First-principles data

DFT-r2SCAN run on Cu2CdSnS2Se2 (space group C2), (001)-plane biaxial strain: +0.75% finished: lattice constant a = 12.61 Å, lattice constant b = 5.749 Å, lattice constant c = 5.677 Å, density = 5.247 g/cm³, mean distance to the nearest neighbour = 2.387 Å, shortest distance from S to its first shell of neighbours = 2.288 Å
DFT (LDA) run on Cu2CdPbSTe3 (space group Cm) finished: density of states within about 0.2 eV of the Fermi level = 0.272 states/eV per atom
vdW-DF3-opt2 run on BaScSe2 (space group R-3m) finished: theoretical band gap = 0.0 eV
DFT-HSE06 run on In5PAs2Sb2 (space group C2/m), +4.5% shear deformation between [001] and [010] finished: theoretical band gap = 0.0 eV
DFT (LDA) run on ZnWO4 (space group P2/c), +1% uniaxial strain along [010] finished: volume = 11 Å³ per atom [experiment: unstrained ZnWO4 (P2/c): volume 11.03 Å³/atom (diffraction)]
DFT-r2SCAN run on CaAl2TiO6 (space group R-3) finished: formation energy = -3.3 eV per atom
r2SCAN+SOC run on TaNbN2 (space group Fmmm) finished: theoretical band gap = 0.0 eV
DFT-HSE06 run on InGa2N2As (space group Imm2), (001)-plane biaxial strain: -0.75% finished: density of states within about 0.2 eV of the Fermi level = 0.079 states/eV per atom, energy relative to the unstrained cell = 0.763 meV/atom, mean in-plane stress, positive in tension = -1.082 GPa